First-principles data

DFT-PBEsol gives Al1 Ga5 N6 (P3m1, No. 156) (-1% axial strain in the [11-20] direction) a hole eff. mass (directional harmonic avg.) of 0.521 mₑ, a ΔE vs. the undeformed cell of 1.059 meV atom⁻¹ and a tension-positive uniaxial stress of -2.960 GPa.
SevenNet-l3i5 (machine-learned potential) gives SnS (tin monosulfide) (Pnma, No. 62) (+2% axial strain in the [001] direction) (remark: without LO-TO splitting) a highest phonon wavenumber at q = 0 (without LO–TO splitting) of 264 cm⁻¹.
DFT-PBE gives Ag (Fm-3m) a cell length a of 4.147 angstrom, a mass per unit volume of 10.04 g cm⁻³ and an average distance from each atom to its closest neighbor of 2.933 angstrom. Experimentally, it has a = 4.086 Å (fcc) and a density of 10.5 g/cm³ (cubic close-packed).
PBE+D3(BJ) predicts that Bi2Se3 (Pnma) (-2% biaxial strain in the (100) plane) has a cell length a of 11.90 angstrom, a unit cell dimension b of 4.038 angstrom, a lattice parameter c of 11.20 angstrom, a mass per unit volume of 8.081 g cm⁻³, an average distance from each atom to its closest neighbor of 2.817 angstrom and a distance from bismuth to the closest atom in its first coordination shell of 2.785 angstrom. Measurements on Bi2Se3 (Pnma) find a = 11.83, b = 4.09, c = 11.62 Å (diffraction, on the paper's own axes). Measurements on unstrained Bi2Se3 (R-3m) find a density of 7500 kg/m³.
hybrid DFT (HSE06) predicts that a 2D sheet of Ge1 S6 Sn2 has an electron affinity (EA) of 5.2 eV.
DFT-PBEsol predicts that Bi1 O3 Sc1 (Cc, No. 9) ((100) biaxial strain, ε = -3.6%) has a volume of 13 A^3/atom. Measurements on unstrained Bi1 O3 Sc1 (C2) find a volume of 13.73 Å³/atom (diffraction).
SCAN gives As1 Ga1 In1 P1 (P3m1, No. 156) (+0.75% axial strain in the [0001] direction) a calculated band gap of 0.6 eV.
DFT-PBEsol gives C3 Ge2 Si4 Sn1 (R3m, No. 160) (at 1.5 gigapascals) a volume of 15 A^3/atom.
MACE-MPA-0+D3(BJ) (machine-learned potential) predicts that Ag1 I1 O4 (I-42m, No. 121) ((001) biaxial strain, ε = -0.5%) (remark: doubtful: it relaxed to a cell whose proportions differ from the given one's by over 8%) has a volume of 17 A^3/atom. Experiment gives unstrained Ag1 I1 O4 (I41/a) a volume of 14.51 Å³/atom (diffraction).
hybrid DFT (HSE06) gives Cd1 Hg1 Te2 (P3m1, No. 156) ((0001) biaxial strain, ε = -2%) a calculated band gap of 0.4 eV.
DFT-PBEsol predicts that Ga (gallium) (Cmce, No. 64) has a lowest q = 0 optical phonon frequency ν_opt (minus sign if imaginary) of 74.11 cm⁻¹.
r2SCAN+rVV10 gives Sn4S2TeSe (Pm) a formation enthalpy of -0.5 eV per atom.
DFT (LDA) predicts that Al3 Ga1 N4 (Cm, No. 8) has a calculated direct band gap of 3.626 eV. Experimentally, Al0.75Ga0.25N (alloy, wurtzite, P63mc) has a band gap of 5.25 eV (film, 300 K, deep-UV photoluminescence).
DFT-PBE gives O9 Te1 W2 (Cmmm, No. 65) (at 10 gigapascals) a volume of 14 A^3/atom.
DFT-PBEsol gives Co4 Fe7 Pt3 (P4/mmm, No. 123) a mean density of states in a window of roughly ±0.4 eV centred on EF of 0.827 states/eV per atom, a spin polarisation of the electronic states near the Fermi level of -55.61 % and a maximum site-projected spin moment of 3.009 μB.
DFT (r2SCAN) predicts that stannite-type Cu2HgSnSe4 (+3% shear deformation between [100] and [001]) has a calculated band gap of 0.0 eV. Measurements on unstrained Cu2HgSnSe4 (stannite, I-42m) find a band gap of 0.17 eV (300 K, direct).